{"compound": "KBH4", "space_group": "P6_3mc", "experimental value": "KBH4 (P42/nmc): volume 12.01 Å³/atom (diffraction)", "method": "r2SCAN meta-GGA", "cell volume per atom [Å3/atom]": 13.6}
{"compound": "AlPd2Li", "space_group": "P4/mmm", "method": "r2SCAN meta-GGA", "cell volume per atom [Å3/atom]": 13.5}
{"compound": "Ga4FeAs4Se", "space_group": "Cm", "method": "r2SCAN+rVV10", "effective mass of electrons [m₀]": 2.17}
{"compound": "Heusler InAu2Pr", "experimental value": "volume 21.95 Å³/atom (diffraction)", "method": "r2SCAN meta-GGA", "cell volume per atom [Å3/atom]": 22.6}
{"compound": "Cu2Li2Na2Se3", "space_group": "I4mm", "method": "HSE06 hybrid DFT", "calculated direct band gap [eV]": 1.90, "volumetric mass density [g/cm³]": 4.20, "E_compound − E_competing phases [meV/atom]": 30}
{"compound": "OsSbP", "space_group": "Pmn21", "method": "HSE06 hybrid DFT", "calculated direct band gap [eV]": 1.64}
{"compound": "I-phase MoCu2S4", "method": "HSE06 hybrid DFT", "calculated band-gap energy [eV]": 1.89}
{"compound": "Pd3YbS4", "space_group": "Pm-3n", "method": "r2SCAN meta-GGA", "remark": "the magnetic order is undecided", "largest atomic magnetic moment [μ_B]": 0.39, "magnetization [T]": 0.03, "magnitude of the spin polarization at the Fermi level [%]": 70, "energy by which FM order is favored over the best competing order [meV per magnetic atom]": 4}
{"compound": "InLaLi2", "space_group": "Fm-3m", "method": "PBEsol, at 300 K with vibrations", "V(300 K) from PBEsol including phonons [Å3/atom]": 22.21}
{"compound": "Ag2TeBr6", "space_group": "R-3", "method": "r2SCAN+rVV10", "volumetric mass density [g/cm³]": 5.23, "E_compound − E_competing phases [meV/atom]": 3, "cohesive energy of the solid [eV/atom]": 2.38}
{"compound": "Zn2SiSe4", "space_group": "I-4", "method": "r2SCAN+rVV10", "calculated band-gap energy [eV]": 2.29}
{"compound": "ReRhAs2Te2", "space_group": "P2_12_12", "method": "r2SCAN+rVV10", "total magnetic moment per atom [μ_B/atom]": 0.00}